Computed values

| Formula | Symmetry | System | measured | Method | Remark | Result |
|---|---|---|---|---|---|---|
| Li4TiS4 | I-42m, No. 121 | - | - | DFT-r2SCAN | - | volume 20.5 Å³/atom |
| Cs4KAu5 | P3m1, No. 156 | - | - | DFT-PBE | - | net moment 0.00 μB/atom |
| BaAg3Ge2 | P6/mmm, No. 191 | - | - | DFT-r2SCAN | - | bulk modulus 61 GPa |
| Ba2SrMoO6 | R-3, No. 148 | - | - | DFT-HSE06 | - | calculated band gap 3.72 eV |
| SrCo2ThO6 | P1, No. 1 | - | - | r2SCANh | - | largest atomic moment 2.95 μB; magnetisation 0.00 T; lead of parallel spins over the best other order -14 meV per magnetic atom |
| Mn3Co3As2S | P-62m, No. 189 | - | - | DFT-PBE | - | energy of formation -0.22 eV/atom |
| MnRhIr | I4mm | - | - | DFT-r2SCAN | - | volume 13.7 Å³/atom |
| TiICl2 | C2/m, No. 12 | - | - | r2SCAN+U+rVV10 | the magnetic order is undecided | net moment 0.25 μB/atom |
| AuGa2O4H | R-3m, No. 166 | - | - | DFT-HSE06 | - | calculated band gap 1.74 eV |
| NbMo2N2 | P63/mmc, No. 194 | without spin polarization | - | DFT-r2SCAN | - | energy of formation -0.69 eV/atom |
| NaAlTe2 | I-42d, No. 122 | - | - | HSEsol | - | net moment 0.00 μB/atom |
| Na2BeO2 | Ibam | - | - | DFT-HSE06 | - | calculated band gap 5.51 eV |
| Cs2V3F13 | I4mm, No. 107 | - | - | the learned potential PET-OMATPES, at its own relaxed structure and not DFT's | - | volume in a learned potential, at its own relaxed structure 16.86 Å³ per atom; formation energy in a learned potential, at its own relaxed structures -3.117 eV per atom; energy above rivals in a learned potential, at its own relaxed structures 74 meV per atom |
| KNb(CN)3 | P-6m2, No. 187 | - | - | DFT-HSE06 | - | band gap by HSE06 0.00 eV |
| Cs19K5Sn24 | F-43m, No. 216 | - | - | DFT-r2SCAN | - | net moment 0.00 μB/atom |
| KMgBe3F9 | P-6, No. 174 | - | - | DFT-HSE06 | - | calculated band gap 9.18 eV |
| VBr2 (vanadium(II) bromide) | Fd-3m, No. 227 | - | - | r2SCAN+U | - | spin polarisation of a current along its best direction 0.0 %; largest altermagnetic splitting 0.00 eV; mean altermagnetic splitting 0.000 eV; lead of the best altermagnetic order over the best other -0.7 meV per magnetic atom |
| LiBiCr2O6 | R3, No. 146 | - | - | DFT-r2SCAN | - | volume 10.5 Å³/atom |
| RuPd2 | P-3m1 | - | - | DFT (LDA) | - | volume 13.8 Å³/atom |
| Ag3PO4 (silver(I) phosphate) | Cm, No. 8 | - | Ag3PO4 (cubic, P-43n): formation enthalpy = -990 kJ/mol (298 K) | DFT-r2SCAN | - | energy of formation -1.21 eV/atom |
| KV3O5 | P21 | - | - | r2SCAN+U | - | density 4.23 g/cm³; energy above competing phases 35 meV/atom |
| infinite-layer SrCuO2 | - | - | SrCuO2 (Cmcm): optical gap = 1.42 eV (roughly, for light polarised along the Cu–O chains, at 300 K, by optical absorption and photoreflectance, on a single crystal) | r2SCAN+rVV10 | - | calculated least direct gap 0.90 eV |
| CsAgCl3 | I4/mmm | - | - | DFT-HSE06 | - | calculated band gap 0.00 eV |
| rock-salt CaTe | Fm-3m | - | volume = 31.93 Å³/atom (diffraction) | DFT-HSE06 | - | volume 32.5 Å³/atom |
| Li2Mn2O5 | P-1, No. 2 | - | - | r2SCAN+U | the magnetic order is undecided | net moment 0.67 μB/atom |
| V7O8 | Amm2, No. 38 | - | - | r2SCAN+U | - | density 5.17 g/cm³; energy above competing phases 17 meV/atom |
| SiP2O7 (silicon pyrophosphate) | P63/mmc, No. 194 | - | SiP2O7 (P21/c): volume = 11.01 Å³/atom (diffraction) | DFT-PBE | - | volume 13.1 Å³/atom |
| Ba4AgAsTe2 | I4/mmm, No. 139 | - | - | DFT-r2SCAN | - | net moment 0.00 μB/atom |
| PrMg2PdSn | I4/mmm | - | - | DFT-PBEsol | - | volume 22.3 Å³/atom |
| Ba5Lu2Hf5O18 | Pm, No. 6 | - | - | DFT-HSE06 | - | calculated band gap 5.04 eV |
| Cs3RbI4 | Pm-3m, No. 221 | - | - | DFT-HSE06 | - | calculated least direct gap 4.91 eV |
| IrCl2F4 | P-1, No. 2 | - | - | DFT-HSE06 | - | energy of formation -1.07 eV/atom |